First-principles data

r²SCAN predicts that NiLaGe2O7 (Cmme) has a largest spin moment on one atom of 1.820 μB.

GGA-PBEsol predicts that a 2D slab of SnZrSe4 has a work function of 5.83 eV.

rVV10 gives GeZnO2 (P2_1/m) (using the SnZnO2 cell parameters) (remark: doubtful) a hole mass (harmonic mean over directions) of 0.686 m_e.

PBE0@PBE gives AlLuLa2O6 (C2/m) (-1.2% [010] uniaxial strain) a theoretical band gap of 6.72 eV.

r²SCAN predicts that HgTe (F-43m) has a volume of 35.5 Å³/atom. As measured, it has a volume of 33.70 Å³/atom (diffraction).

GGA-PBE gives Zn5SSe2Te2 (R3m) (remark: doubtful: it includes the strain energy of another functional's geometry) an energy of formation of -0.57 eV/atom.

r2SCAN+D3(BJ) gives ReTaS2Te2 (P-6m2) an energy of formation of -0.56 eV/atom.

HSE predicts that h-ScN (P6_3/mmc) has a theoretical band gap of 1.52 eV. As measured, ScN (Fm-3m) has a band gap of 0.9 eV.

PBE+D3(BJ) predicts that W2S3Se (Pmc2_1) has an energy relative to the Pmm2 order of -2.013 meV/atom.

GGA-PBE gives Al6N5P (Cm) (-3% (001) biaxial strain) a mean electron mass of 0.28 m_e.

r²SCAN predicts that Cu2InScO4 (P-3m1) (on the lattice of Cu2InAlO4) (remark: without LO-TO splitting) has a top optical phonon of 812 cm-1.

MACE-MPA-0+D3(BJ) (machine-learned potential) gives MoWS2Te2 (P-6m2) (at 6 GPa) a volume of 18.9 Å³/atom.

rigid-ion Morse (force field) predicts that SnSi3O8 (P3) (remark: without LO-TO splitting) has a top optical phonon of 1082 cm-1.

GGA-PBE gives In2Sc2YN5 (R3m) (-3% (0001) biaxial strain) a hole mass (harmonic mean over directions) of 0.423 m_e, an energy relative to the unstrained cell of 30.84 meV/atom and a mean in-plane stress, positive in tension of -13.35 GPa.

PET-OMat-S (machine-learned potential) gives NiCdS2 (Fd-3m) a volume of 16.9 Å³/atom.

GGA-PBE predicts that a sheet of InI (+1% uniaxial strain in its plane, at right angles to a shortest lattice vector, other dimensions held) has a mean distance to the nearest neighbour of 3.233 Å, a height between the outermost atoms of 3.420 Å, a shortest distance from In to its first shell of neighbours of 3.233 Å and a longest distance from In to its first shell of neighbours of 3.516 Å.